HSE06 gives CdTe (+1% [001] uniaxial strain, lateral dimensions fixed) a theoretical Eg^dir of 1.121 eV. When unstrained CdTe (zinc blende, F-43m) is measured, the band gap is 1.47 eV (298 K). MACE-MPA-0 (machine-learned potential) gives CaZrTa2O8 (C2) a ΔHf of -3.2 eV per atom. PET-OMAD-S (machine-learned potential) predicts that Ti3MoN2 (Imm2) has a Voigt–Reuss–Hill shear modulus of 97.24 GPa and a Young's modulus (Voigt–Reuss–Hill average) of 250.1 GPa. PBE+D3 predicts that demicheleite-(Br) (BiSBr) ((100) in-plane biaxial strain of -3%) has an E_strain of 11.22 meV atom⁻¹ and a mean in-plane normal stress in the tension-positive convention of -2.286 GPa. LDA predicts that 1T-CrS2 (+2.4% axial strain in the [1-100] direction) has an electronic density of states near the Fermi level (within about 0.2 eV) of 0.726 states/eV per atom, a mean carrier speed at the Fermi energy of 2.450 10⁵ m/s, a spin polarisation of the electronic states near the Fermi level of 85.93 % and a maximum spin magnetic moment on a single atom of 2.136 μ_B. GW (G0W0@PBE) predicts that wurtzite AlSb (P63mc) has a theoretical Eg^dir of 1.457 eV. Measurements on AlSb (zincblende, F-43m) find a smallest direct gap of 2.3 eV (0 K, at zone centre). CHGNet 0.3.0 (machine-learned potential) gives FeMn2CSn (P4/mmm) (+3% axial strain in the [100] direction) an E_strain of 3.607 meV atom⁻¹ and a uniaxial stress (+ tensile, − compressive) of 3.003 GPa. r²SCAN gives Pd4SiGe3 (Pm) a theoretical band gap of 0.0 eV. PBE gives Cu2Ag5In3 (Pm) a lattice parameter a of 6.648 Å, a b lattice parameter of 3.135 Å, a unit-cell parameter c of 9.393 Å, a crystal density of 8.741 g/cc, an avg. NN distance rNN of 2.760 Å and an interaxial angle β in the conventional cell of 101.2 degrees. PBE+SOC predicts that YScAlN3 (Imm2) ((010) in-plane biaxial strain of -3%) has a theoretical band gap of 0.4 eV. revPBE gives fluorite ZrO2 a theoretical Eg^dir of 3.973 eV. As measured, ZrO2 (monoclinic, P21/c) has a smallest direct gap of 5.3 eV (electron energy loss spectroscopy). PBEsol predicts that Hf3Zr2O10 (R-3m) (at 8 GPa) has a ΔV/V0 of -2.802 %. PBE gives SrBaRhO4 (I4mm) (+2.4% biaxial strain in the (001) plane) (remark: doubtful) a magnetization M of 0.1 μB per atom. revTPSS gives MnTe (P63/mmc) (at 4 GPa) an electronic density of states at the Fermi level N(EF) of 0.909 states/eV per atom, a mean carrier speed at the Fermi energy of 2.917 10⁵ m/s, a spin polarisation of the electronic states near the Fermi level of -33.59 % and a maximum spin magnetic moment on a single atom of 1.797 μ_B. Experiment gives MnTe (NiAs type, P63/mmc) at ambient pressure an ordered moment of 5 μB (for Mn). LAK predicts that TiO2 (Fd-3m) ((001) in-plane biaxial strain of -1.2%) has an E_strain of 1.600 meV atom⁻¹ and a mean in-plane normal stress in the tension-positive convention of -0.807 GPa. LDA predicts that Mn2P2O7 (P2_1/c) ((001) in-plane biaxial strain of +0.8%) (remark: not the ground state) has an average volume per atom of 11 Å^3/atom. Experiment gives unstrained Mn2P2O7 (C2/m) a volume of 11.45 Å³/atom (diffraction). SevenNet-0 (machine-learned potential) gives GaAlO3 (R32) (R32 configuration, 12% heteroatomic pairs) a ΔHf of -2.4 eV per atom. r²SCAN+SOC predicts that Th2Pd (I4/mcm) has a theoretical band gap of 0.0 eV. In the lab, it shows a band gap of 0 eV (C16, a metal, no gap). vdW-DF-C09 predicts that PbBiSbTe4 (I-4m2) (at 4 GPa) has a theoretical band gap of 0.0 eV. PBE+D3(BJ) gives KCu7O4 (C2/m) a me* of 1.12 m_0. PBE gives Cu2SSe (P-6m2) (at 3 GPa) a ΔV/V0 of -3.809 %. PBEsol gives Ni2Cu (I4/mmm) a theoretical band gap of 0.0 eV. r²SCAN+D3(BJ) predicts that TaWS2Se2 (P3m1) (-1.2% biaxial strain in the (0001) plane) has a lattice parameter a of 3.270 Å, a unit-cell parameter c of 12.67 Å, a crystal density of 8.306 g/cc, an avg. NN distance rNN of 2.469 Å, a shortest W nearest-neighbour distance of 2.418 Å and a longest center-to-vertex distance in the W coordination polyhedron of 2.532 Å. MACE-MPA-0 (machine-learned potential) gives BiIn2GaO6 (R3) an average volume per atom of 13 Å^3/atom.